DFT results

| compound | symmetry | system | method | remark | result | experiment |
|---|---|---|---|---|---|---|
| LaGa2Sb | P4/mmm | - | LDA+SOC | - | electronic DOS in a window of about ±0.2 eV centered on the Fermi energy 0.415 states/eV per atom | - |
| Y2IrPd3 | R-3m, No. 166 | - | r2SCAN | - | ΔH_f -0.79 eV/atom | - |
| HfScAl | P6_3/mmc, No. 194 | - | r2SCAN | - | ΔH_f -0.26 eV/atom | - |
| Ti8SiC3 | R-3m, No. 166 | ε_biax = +2.4% in the (10-10) plane, all other strains zero | r2SCAN | - | average nearest-neighbor distance ⟨d_NN⟩ 2.144 Å; minimum first-shell coordination distance d_min of C 2.103 Å; longest C bond length in the first coordination shell 2.178 Å | - |
| Ba2CdIn7 | P-4m2, No. 115 | - | r2SCAN | - | a-axis length 4.951 Å; c 12.19 Å; crystal density 6.619 g/cc; average nearest-neighbor distance ⟨d_NN⟩ 3.074 Å | - |
| MgAu2Ga | Fm-3m, No. 225 | ε_biax = +2.4% in the (001) plane | HSE06 | - | theoretical E_gap 0.00 eV | - |
| NiAu2Cu5 | Pmmm, No. 47 | - | PBEsol | - | electronic DOS in a window of about ±0.2 eV centered on the Fermi energy 0.369 states/eV per atom | - |
| Nb2MoO8 | Cmm2, No. 35 | - | r2SCAN | - | ΔH_f -2.62 eV/atom | - |
| Ni3Si | Pm-3m | - | PBEsol+DMFT | - | largest long-lived d-shell local moment in the paramagnetic state 0.074 Bohr magnetons; max. instantaneous d moment 1.002 Bohr magnetons; effective mass enhancement 1.472 | - |
| CdHg4SeTe4 | Imm2, No. 44 | - | Stillinger-Weber (force field) | - | minimum optical phonon frequency ω_min at the Γ point (imaginary modes negative) 31.14 cm-1 | - |
| ordered K0.4Na0.6Br | C2/m, No. 12 | - | r2SCAN | - | ΔH_f -1.95 eV/atom | - |
| CaTi2In4 | I4/mmm, No. 139 | - | PBEsol | - | V/N 21.5 Å^3/atom | - |
| La2AgAuO4 | P-1, No. 2 | uniaxially strained by -1% along [010] | PBEsol | - | strain-induced change in total energy 0.531 meV atom⁻¹; uniaxial normal stress (compression negative) -0.832 GPa | - |
| Hg3Zn5S5Se3 | P3m1, No. 156 | - | MACE-MPA-0 (machine-learned potential) | without LO-TO splitting | maximum zone-center phonon frequency (no LO-TO splitting) 302 cm-1 | - |
| MoOs3 | Pmmn | +1.5% biaxial strain in the (100) plane, other dimensions held | HSE06 | - | electronic DOS in a window of about ±0.2 eV centered on the Fermi energy 0.633 states/eV per atom; strain-induced change in total energy 18.14 meV atom⁻¹; average in-plane normal stress (+ tensile, − compressive) 13.15 GPa | - |
| Cu8SnGe | P422 | - | r2SCAN | - | theoretical E_gap 0.00 eV | - |
| Co7Al | Fm-3m | - | PBEsol | - | total magnetic moment per atom 1.18 μB/atom | - |
| KHgN3O6 | R3, No. 146 | - | BEEF-vdW | doubtful | orientationally averaged effective hole mass (harmonic average) 1.588 m₀ | - |
| MgCoAgIn | P-42m, No. 111 | in the MgIrAgIn lattice | SCAN+rVV10 | - | electronic DOS in a window of about ±0.4 eV centered on the Fermi energy 0.323 states/eV per atom; spin polarization near E_F -22.31 %; highest spin magnetic moment among all atomic sites 1.821 Bohr magnetons | - |
| β-HgS | - | uniaxially strained by -2.4% along [111] | r2SCAN-L | - | theoretical E_gap 0.00 eV | HgS (F-43m): optical gap 0.54 eV (film, absorption edge from transmission and reflection) |
| AsInS2 | R3m, No. 160 | - | HSE06 | - | crystal density 4.454 g/cc; average nearest-neighbor distance ⟨d_NN⟩ 2.615 Å; a-axis length 3.665 Å; c 24.41 Å; mean distance d_avg of the 6 nearest atoms from the As site 2.577 Å | - |
| Hf2Zr2Al3 | P6/mmm, No. 191 | ε_biax = +2% in the (0001) plane, all other strains zero | MACE-MPA-0 (machine-learned potential) | - | strain-induced change in total energy 11.84 meV atom⁻¹; average in-plane normal stress (+ tensile, − compressive) 4.601 GPa | - |
| Cu2CdSnSe4 | C2, No. 5 | - | r2SCAN+rVV10 | doubtful: it includes the strain energy of another functional's geometry | ΔH_f -0.29 eV/atom | - |
| HfZrS2Te2 | - | two-dimensional structure | PBEsol | without LO-TO splitting | maximum zone-center phonon frequency (no LO-TO splitting) 305 cm-1 | - |
| C2H4N2S2 | P21/c | at 3 GPa | rVV10 | - | minimum optical phonon frequency ω_min at the Γ point (imaginary modes negative) 82.64 cm-1 | - |
| Rb4NiMn2O6 | C2/m, No. 12 | - | PBE+U | - | ΔH_f -1.66 eV/atom | - |
| AuLi4 | I4/m, No. 87 | - | PBEsol | - | ΔH_f -0.30 eV/atom | - |
| fcc Ar | Fm-3m, No. 225 | P = 8 GPa | r2SCAN+D3(BJ) | - | CBM effective mass 0.45 m₀ | Ar (solid, Fm-3m) at ambient pressure: electron mass 0.45 m_e (from Wannier series of CH3I impurity, impurity exciton spectra) |
| Mn4Co8SnPb3 | Pm-3m, No. 221 | uniaxially strained by +1.6% along [001] | PBEsol | - | electronic DOS in a window of about ±0.4 eV centered on the Fermi energy 0.521 states/eV per atom; spin polarization near E_F 31.20 %; highest spin magnetic moment among all atomic sites 3.312 Bohr magnetons; strain-induced change in total energy 1.338 meV atom⁻¹; uniaxial normal stress (compression negative) 2.004 GPa | - |
| ordered Al1.5Ga0.5Se3 | Cm, No. 8 | ε_biax = -1.5% in the (001) plane | GLLB-SC | doubtful | CBM effective mass 0.43 m₀ | - |
| FeCo2Pt | P4/mmm, No. 123 | - | PBEsol | - | theoretical E_gap 0.00 eV | - |
| HfMnIr2Co2Ga2 | P-4m2, No. 115 | - | mBEEF | doubtful: it includes the strain energy of another functional's geometry | ΔH_f -0.65 eV/atom | - |